DFT results

We ran PBE+U on M'-type GdTaO4 and found that its magnetic moment per atom is 1.17 μ_B/atom. Measurements on GdTaO4 (C2/c) find a saturation moment per atom of 1.147 μB (powder, saturating magnetisation at 2 K and 9 T).

We ran r²SCAN on orthorhombic NaFeF3 in Cmcm (↑↓↑↓ spin stacking of (001) planes) and found that its magnetic moment per atom is 0.00 μ_B/atom.

We ran PW91 on rhombohedral BiRuFe2O6 in R3 (under 5 GPa) (remark: not the ground state) and found that its magnetic moment per atom is 0.67 μ_B/atom.

We ran GGA-PBE on tetragonal Sr2Fe2OS2F2 in I4/mmm (+1% uniaxial deformation along [100]) and found that its magnetic moment per atom is 0.87 μ_B/atom.